DFT results

We ran DFT (PBEsol) on In3O6Ti [R3] and found that its crystallographic density D_x is 6.605 g/cm³, its nearest-neighbor distance averaged over all atoms is 2.051 Å, its lattice constant a is 5.459 Å, its c-axis length is 14.27 Å, its average distance from In to its 6 nearest neighbors is 2.229 Å and its average distance from Ti to its 6 nearest neighbors is 2.020 Å.

When ordered InSe0.75S0.25 [Pm] is calculated with DFT (PBEsol), the crystallographic density D_x is 6.055 g/cm³, the nearest-neighbor distance averaged over all atoms is 2.607 Å, the lattice constant a is 4.467 Å, the lattice constant b is 4.083 Å, the c-axis length is 10.95 Å and the β angle of the conventional unit cell is 90.41 degrees.

In experiments on Bi2S3 (Pnma), the density is 6.8 g/cm³ (bismuthinite) and a = 11.345, b = 3.994, c = 11.193 Å (diffraction, on the paper's own axes). We ran DFT (PBEsol) on bismuthinite (Bi2S3) [Pnma] and found that its crystallographic density D_x is 7.038 g/cm³, its nearest-neighbor distance averaged over all atoms is 2.678 Å, its lattice constant a is 11.19 Å, its lattice constant b is 3.966 Å, its c-axis length is 10.94 Å and its average distance from S to its 3 nearest neighbors is 2.784 Å.

We ran DFT (PBE) on ordered PbTe0.5S0.5 [P4/mmm] and found that its crystallographic density D_x is 7.533 g/cm³, its nearest-neighbor distance averaged over all atoms is 3.161 Å, its average distance from S to its 6 nearest neighbors is 3.163 Å and its average distance from Te to its 6 nearest neighbors is 3.163 Å.

We ran DFT (PBE) on In2AlGaMg2O8 [Pm] and found that its crystallographic density D_x is 5.059 g/cm³, its nearest-neighbor distance averaged over all atoms is 1.976 Å, its lattice constant a is 5.806 Å, its lattice constant b is 3.348 Å, its c-axis length is 8.711 Å and its β angle of the conventional unit cell is 102.9 degrees.

When Cd3Mg2S4Se2Zn [P3m1] is calculated with DFT (PBE), the crystallographic density D_x is 4.037 g/cm³, the nearest-neighbor distance averaged over all atoms is 2.502 Å, the lattice constant a is 4.154 Å, the c-axis length is 20.29 Å, the average distance from Zn to its 4 nearest neighbors is 2.485 Å and the average distance from Mg to its 4 nearest neighbors is 2.534 Å.

When Zn3As2P4 [P-43m] is calculated with DFT (r2SCAN), the crystallographic density D_x is 4.268 g/cm³, the nearest-neighbor distance averaged over all atoms is 2.457 Å, the lattice constant a is 5.676 Å and the average distance from Zn to its 4 nearest neighbors is 2.458 Å.

When Bi2GeSe2Te2 [Pmm2] is calculated with DFT (PBE), the crystallographic density D_x is 6.553 g/cm³, the nearest-neighbor distance averaged over all atoms is 2.817 Å, the lattice constant a is 5.979 Å, the lattice constant b is 6.135 Å, the c-axis length is 12.49 Å and the average distance from Bi to its 6 nearest neighbors is 3.074 Å.

When Pt3LiPd [P2/m] is calculated with DFT (PBEsol), the crystallographic density D_x is 16.25 g/cm³, the nearest-neighbor distance averaged over all atoms is 2.676 Å, the lattice constant a is 4.674 Å, the lattice constant b is 2.718 Å, the c-axis length is 11.37 Å and the β angle of the conventional unit cell is 98.45 degrees.

We ran DFT (PBE) on Al3Cd2InO8 [R-3m] and found that its crystallographic density D_x is 5.579 g/cm³, its nearest-neighbor distance averaged over all atoms is 2.004 Å, its lattice constant a is 6.019 Å, its c-axis length is 15.61 Å, its average distance from In to its 6 nearest neighbors is 2.185 Å and its average distance from Al to its 6 nearest neighbors is 1.967 Å.

When Co6Ge4Si2Zr [P-6m2] is calculated with DFT (LDA), the crystallographic density D_x is 8.370 g/cm³, the nearest-neighbor distance averaged over all atoms is 2.377 Å, the lattice constant a is 4.908 Å, the c-axis length is 7.527 Å, the average distance from Ge to its 6 nearest neighbors is 2.439 Å and the average distance from Si to its 6 nearest neighbors is 2.355 Å.

We ran DFT (PBEsol) on VW [Pm-3m] and found that its crystallographic density D_x is 13.75 g/cm³, its nearest-neighbor distance averaged over all atoms is 2.641 Å, its average distance from V to its 8 nearest neighbors is 2.641 Å and its average distance from W to its 8 nearest neighbors is 2.641 Å.